Crystal & Symmetry & Case & Method & Volume [Å³/atom] & observed \\
\hline
AuIn & Cmmm, No. 65 & at 4.5 GPa & DFT (PBEsol) & 19.3 & - \\
AsOTa & P2$_1$/c, No. 14 & - & MACE-MPA-0 (machine-learned potential) & 15.8 & - \\
rock-salt scandium nitride & Fm$\bar{3}$m, No. 225 & - & DFT-LDA & 10.8 & volume = 11.46 Å³/atom (diffraction) \\
HfIr$_8$Sc$_3$ & R3m, No. 160 & - & PET-OMat-S (machine-learned potential) & 16.9 & - \\
CuRu$_4$Ta$_2$Ti$_3$ & P4mm, No. 99 & -0.8% biaxial strain in the (001) plane & MACE-MPA-0 (machine-learned potential) & 15.0 & - \\
hexagonal yttrium orthoaluminate & P6$_3$/mmc, No. 194 & -0.8% uniaxial strain along [1-100] & MACE-MPA-0+D3(BJ) (machine-learned potential) & 11.8 & unstrained YAlO3 (P63/mmc): volume = 12.34 Å³/atom (diffraction) \\
InPS4 & I-4 & - & r2SCAN meta-GGA & 25.0 & volume = 23.87 Å³/atom (diffraction) \\
ScZn$_2$ & I4/mmm, No. 139 & - & DFT-LDA & 15.3 & - \\
InGaO3 & R3c & +2% biaxial strain in the (10-10) plane & MACE-MPA-0 (machine-learned potential) & 11.7 & unstrained InGaO3 (P63/mmc): volume = 11.42 Å³/atom (diffraction) \\
lithium iodide (LiI) & P6$_3$mc, No. 186 & +2.4% biaxial strain in the (0001) plane & DFT (PBE) & 34.3 & unstrained LiI (Fm-3m): volume = 27.00 Å³/atom (diffraction) \\
rhombohedral graphite (carbon) & R$\bar{3}$m, No. 166 & started as C2/m & rev-vdW-DF2 & 8.7 & volume = 8.74 Å³/atom (diffraction) \\
Al$_3$AsGa$_3$N$_5$ & Cm, No. 8 & +1% biaxial strain in the (001) plane & MACE-MPA-0 (machine-learned potential) & 12.9 & - \\
beta-Sb2Te3 & C2/m & - & PBE+D3 & 33.1 & Sb2Te3 (R-3m): volume = 31.24 Å³/atom (diffraction) \\
C$_4$GePb$_5$ & R3m, No. 160 & at 3 GPa & MACE-MPA-0 (machine-learned potential) & 20.2 & - \\
InO$_3$Sc & P6$_3$/mmc, No. 194 & at 1.5 GPa & PET-OMat-S (machine-learned potential) & 13.2 & - \\
GeSiN2O & Cm & -2% uniaxial strain along [100] & DFT (PBE) & 12.9 & - \\